Nb6AlGa in Pm-3 / r2SCAN+SOC / electronic DOS in a window of about ±0.2 eV centered on the Fermi energy 1.324 states/eV per atom
Sr₂MgPd₄Sb₃ in P4̄m2, (100) in-plane biaxial strain of +1.2% / r2SCAN / electronic DOS in a window of about ±0.2 eV centered on the Fermi energy 0.404 states/eV per atom / mean in-plane stress σ∥ (positive = tensile) 1.732 GPa
Hf₂InC MAX phase in P6₃/mmc, -1% axial strain in the [11̄00] direction / PBEsol / electronic DOS in a window of about ±0.2 eV centered on the Fermi energy 0.246 states/eV per atom / E_strained − E_unstrained 1.491 meV/atom / axial stress under uniaxial loading (tensile positive) -2.724 GPa
TiAgNiGa in F4̄3m / r2SCAN / electronic DOS in a window of about ±0.2 eV centered on the Fermi energy 0.483 states/eV per atom / average Fermi velocity 3.547 10⁵ m/s / Hill shear modulus 25.52 GPa / VRH Young's modulus 72.49 GPa / elastic stiffness constant C11 157.2 GPa / elastic stiffness constant C12 149.5 GPa
V₅S₄ in I4/m, (100) in-plane biaxial strain of +1.2% / PBEsol / electronic DOS in a window of about ±0.2 eV centered on the Fermi energy 0.644 states/eV per atom / E_strained − E_unstrained 2.648 meV/atom / mean in-plane stress σ∥ (positive = tensile) 2.721 GPa
Y2MnIr4As3 in P-4m2 / MGGAC (remark: not the ground state) / electronic DOS in a window of about ±0.2 eV centered on the Fermi energy 0.439 states/eV per atom / electron spin polarization in an energy window around EF -29.63 % / highest spin magnetic moment among all atomic sites 3.527 μ_B
Mg2ZnAl in P4mm / r2SCAN+D4 / electronic DOS in a window of about ±0.2 eV centered on the Fermi energy 0.364 states/eV per atom / average Fermi velocity 9.066 10⁵ m/s
Si₃W₂C₂N₃ in R3m, at a pressure of 16 GPa / PBEsol / electronic DOS in a window of about ±0.2 eV centered on the Fermi energy 0.206 states/eV per atom
Co₈Pt in I4/mmm / HSE06 (remark: doubtful: the cells may differ in a second way, such as a distortion that only some of them made, so their differences needn't come from the stated change) / electronic DOS in a window of about ±0.2 eV centered on the Fermi energy 0.226 states/eV per atom / electron spin polarization in an energy window around EF -25.15 % / highest spin magnetic moment among all atomic sites 2.203 μ_B
Ge₂Ga₂Te₅ in P3̄m1, (0001) in-plane biaxial strain of -1% / rev-vdW-DF2 / electronic DOS in a window of about ±0.2 eV centered on the Fermi energy 0.387 states/eV per atom / mean in-plane stress σ∥ (positive = tensile) -0.732 GPa
CuPbOS in P4/nmm / TM (remark: doubtful: the average over energy may be far from the value at the Fermi level itself, and can even change the other way) / electronic DOS in a window of about ±0.2 eV centered on the Fermi energy 0.496 states/eV per atom
AgAl₄ in R3̄m / TASK / electronic DOS in a window of about ±0.2 eV centered on the Fermi energy 0.247 states/eV per atom
CrIr2 in Cm / vdW-DF3-opt2 / electronic DOS in a window of about ±0.2 eV centered on the Fermi energy 0.833 states/eV per atom
Fe₃Si in Fm3̄m, +2.4% axial strain in the [001] direction / HSE06 / electronic DOS in a window of about ±0.2 eV centered on the Fermi energy 0.507 states/eV per atom / electron spin polarization in an energy window around EF -53.60 % / highest spin magnetic moment among all atomic sites 2.892 μ_B; vs measured: unstrained Fe3Si (Fm-3m): ordered moment 1.2 μB (for Fe)
CuPtO₃ in R3̄ / TPSS / electronic DOS in a window of about ±0.2 eV centered on the Fermi energy 0.803 states/eV per atom
In₃AlNP₃ in Amm2, at the lattice parameters of Ga₃AlNP₃ / PBEsol / electronic DOS in a window of about ±0.2 eV centered on the Fermi energy 0.065 states/eV per atom
Pt2Si in I4/mmm / PBEsol / electronic DOS in a window of about ±0.2 eV centered on the Fermi energy 0.249 states/eV per atom / average Fermi velocity 10.49 10⁵ m/s / Hill shear modulus 69.41 GPa / VRH Young's modulus 189.3 GPa / elastic stiffness constant C11 316.2 GPa / elastic stiffness constant C12 220.0 GPa
MoPd₃Si₅ in P3m1, at the lattice parameters of MoNi₃Si₅ / r2SCAN+rVV10 / electronic DOS in a window of about ±0.2 eV centered on the Fermi energy 0.383 states/eV per atom
Sb₄GaN₄As in I4̄m2 / MS0 (remark: doubtful) / electronic DOS in a window of about ±0.2 eV centered on the Fermi energy 0.335 states/eV per atom
Au₄CuIn₄ in I4̄2m / HSEsol / electronic DOS in a window of about ±0.2 eV centered on the Fermi energy 0.269 states/eV per atom
RuRh₄Ni in Amm2 / r2SCAN / electronic DOS in a window of about ±0.2 eV centered on the Fermi energy 1.326 states/eV per atom / electron spin polarization in an energy window around EF -1.00 % / highest spin magnetic moment among all atomic sites 0.621 μ_B
PdAgSn₆ in R3̄ / BLYP / electronic DOS in a window of about ±0.2 eV centered on the Fermi energy 0.457 states/eV per atom
GdCoPbSi2 in Aem2, at 5 GPa / r2SCAN / electronic DOS in a window of about ±0.2 eV centered on the Fermi energy 0.370 states/eV per atom / electron spin polarization in an energy window around EF -0.20 % / highest spin magnetic moment among all atomic sites 6.789 μ_B
AgCu in R3̄m / LDA / electronic DOS in a window of about ±0.2 eV centered on the Fermi energy 0.290 states/eV per atom / average Fermi velocity 12.11 10⁵ m/s
Cu₇Al in I4/mmm / vdW-DF / electronic DOS in a window of about ±0.2 eV centered on the Fermi energy 0.279 states/eV per atom
Mo4Ru5Ag in C2/m / HISS / electronic DOS in a window of about ±0.2 eV centered on the Fermi energy 0.415 states/eV per atom
Cu₃Ni in P6₃/mmc, at the lattice parameters of Cu₃Al / PBEsol / electronic DOS in a window of about ±0.2 eV centered on the Fermi energy 0.527 states/eV per atom
Mg₂RuCu in P4/mmm, (110) in-plane biaxial strain of +3% / r2SCAN / electronic DOS in a window of about ±0.2 eV centered on the Fermi energy 0.453 states/eV per atom / average Fermi velocity 4.534 10⁵ m/s / E_strained − E_unstrained 14.99 meV/atom / mean in-plane stress σ∥ (positive = tensile) 5.264 GPa
InAl₄N₂P₃ in I4̄m2 / rev-vdW-DF2 / electronic DOS in a window of about ±0.2 eV centered on the Fermi energy 0.090 states/eV per atom
NbW₂Pt₂Al₄ in C222, at a pressure of 4 GPa / OFR2 (remark: doubtful: the average over energy may be far from the value at the Fermi level itself, and can even change the other way) / electronic DOS in a window of about ±0.2 eV centered on the Fermi energy 0.678 states/eV per atom
Mn2FeAs in F-43m, +3% biaxial strain in the (110) plane / BEEF-vdW (remark: doubtful) / electronic DOS in a window of about ±0.2 eV centered on the Fermi energy 0.713 states/eV per atom / average Fermi velocity 1.699 10⁵ m/s / electron spin polarization in an energy window around EF 97.09 % / highest spin magnetic moment among all atomic sites 2.713 μ_B
TiNb5Ge3 in R3 / LDA / electronic DOS in a window of about ±0.2 eV centered on the Fermi energy 0.549 states/eV per atom